DFT results

## half-Heusler ZrCoSb (F-43m)
rev-vdW-DF2 results
longitudinal sound speed: 5.52 km/s
shear wave velocity: 3.14 km/s
θ_Debye: 390 K
experimental value: longitudinal speed of sound 5.488 km/s (half-Heusler, ceramic), transverse speed of sound 3.123 km/s (polycrystal, 96% dense, ultrasonic pulse-echo), Debye temperature 392 K (polycrystal, from elastic constants, from speeds of sound)

## PtHg2 (P4/mmm)
r²SCAN+rVV10 results
formation energy: -0.10 eV per atom
experimental value: formation enthalpy -5.5 kcal/mol

## NaCl-type GdN
revPBE+D3 results
formation energy: -1.71 eV per atom
experimental value: formation enthalpy -331 kJ/mol (rock salt)

## alunite (KAl3(SO4)2(OH)6)
RPBE results
G (polycrystalline average): 31.2 GPa
Young's modulus of a randomly oriented polycrystal: 72.3 GPa
polycrystalline Poisson's ratio ν: 0.161
stiffness matrix element C11: 138 GPa
stiffness matrix element C12: 33.6 GPa
stiffness matrix element C13: 9.0 GPa

## A15 Nb3Ge
r²SCAN+D4 results
unit-cell parameter a: 5.137 Å
experimental value: a = 5.168 Å (diffraction)

## PtTe (R-3m)
LDA results
formation energy: -0.34 eV per atom

## B1 CaSe, geometry optimized at the r²SCAN+rVV10 level
G0W0 from r²SCAN results
calculated E_g (direct): 5.03 eV
experimental value: smallest direct gap 4.9 eV (at an unstated temperature)

## hexagonal Laves phase LaOs2
PBE0 results
volume: 19.0 Å³/atom
experimental value: LaOs2 (Fd-3m): volume 19.29 Å³/atom (diffraction)

## c-BP, r2SCAN-optimized structure
G0W0 from PBE results
calculated E_g (direct): 4.39 eV
experimental value: BP (F-43m): smallest direct gap 4.25 eV (film, photo- and electroreflectance)

## YAG (Y3Al5O12)
r²SCAN results
remark: of the electrons alone, at long wavelengths
refractive index: 1.84
birefringence: 0.000
experimental value: refractive index 1.82 (garnet, transparent region)

## kesterite Cu2ZnGeS4
optB88-vdW results
volume: 19.1 Å³/atom

## CeSn3 (Pm-3m)
PBEsol results
remark: in its own antiferromagnetic order
net spin moment: 0.00 μ_B/atom

## ZnWO4 (P2/c)
RPBE, Reuss's bound, as under hydrostatic pressure results
remark: it relaxed far from the starting structure
compression modulus: 5 GPa
experimental value: bulk modulus 145 GPa (wolframite, powder, high-pressure x-ray diffraction)

## LaB4 (P4/mbm)
r²SCAN+rVV10 results
energy required to separate the solid into free neutral atoms: 6.52 eV per atom

## Tl2Hg3S4 (C2/c)
vdW-DF2 results
remark: it relaxed far from the starting structure
volume: 31.8 Å³/atom
experimental value: volume 25.07 Å³/atom (293 K, diffraction)

## cristobalite-type BPO4
B3LYP results
remark: of the electrons alone, at long wavelengths
refractive index: 1.56
birefringence: 0.00334
experimental value: refractive index 1.597 (high-cristobalite type, at 589 nm, mean index), size of the birefringence 0.0056 (at 589 nm)

## NaCl
MACE-MPA-0 (a learned potential that was trained on PBE), at its own relaxed structure and not DFT's results
formation energy: -1.81 eV per atom
experimental value: formation enthalpy -411 kJ/mol (298 K, thermochemical table)

## IrO2 (P42/mnm)
HSE06+D3 results
spin magnetic moment of Ir: 0.42 μ_B

## YbB6 (Pm-3m)
AM05 results
longitudinal sound speed: 6.79 km/s
shear wave velocity: 3.71 km/s
θ_Debye: 514 K
experimental value: Debye temperature 265 K (298 K, from elastic constants, derived from measured elastic constants)

## Si2ON2 (Cmc21)
B3LYP results
volume: 12.1 Å³/atom
experimental value: volume 11.82 Å³/atom (diffraction)

## NaIn(TeO3)2 (Pbca)
SCAN results
unit-cell parameter a: 8.256 Å
unit-cell parameter b: 13.615 Å
c: 10.640 Å
experimental value: a = 8.265, b = 13.568, c = 10.673 Å (298 K, diffraction, on the paper's own axes)

## Ti3GeC2 (P63/mmc)
HSE06 results
unit-cell parameter a: 3.071 Å
c: 17.779 Å
experimental value: a = 3.09, c = 17.76 Å

## B27-TiB
HSE06+D3 results
formation energy: -1.00 eV per atom
experimental value: formation enthalpy -160.25 kJ/mol, or -0.83044 eV/atom (298 K)

## double perovskite Sr2YNbO6
r²SCAN+D3 results
calculated E_g (direct): 3.90 eV
experimental value: band gap 3.9 eV (powder, diffuse reflectance)

## ZrSiS (P4/nmm)
SCAN results
volume: 17.1 Å³/atom
experimental value: volume 16.95 Å³/atom (diffraction)

## In4(P2S6)3 (P21/c)
vdW-DF2 results
unit-cell parameter a: 7.121 Å
unit-cell parameter b: 10.929 Å
c: 18.993 Å
angle between the a and c axes: 107.73 °

## Ag2MoO4 (Fd-3m)
LDA results
remark: the highest polar mode's
transverse optical phonon frequency at the Γ point: 782 cm⁻¹

## orthoferrite SmFeO3 (Pnma)
vdW-DF-cx results
remark: in its own antiferromagnetic order; 4f moments left out
net spin moment: 0.00 μ_B/atom
experimental value: saturation moment per atom 0.0082 μB (orthoferrite, in a saturating field, weak ferromagnetic moment of canted antiferromagnet)

## Mg7Si4O14(OH)2 (C2)
revPBE+D3 results
formation energy: -2.62 eV per atom

## sperrylite (PtAs2)
BLYP results
compression modulus: 108 GPa
experimental value: bulk modulus 224 GPa (cubic pyrite, powder, synchrotron X-ray diffraction in diamond anvil cell)

## CoP (Pnma)
RPBE results
G (polycrystalline average): 104 GPa
Young's modulus of a randomly oriented polycrystal: 263 GPa
polycrystalline Poisson's ratio ν: 0.261
stiffness matrix element C11: 331 GPa
stiffness matrix element C12: 126 GPa
stiffness matrix element C13: 109 GPa

## WOCl4 (I4)
PBEsol results
remark: the highest of several in any direction
longitudinal optical phonon frequency at the Γ point: 884 cm⁻¹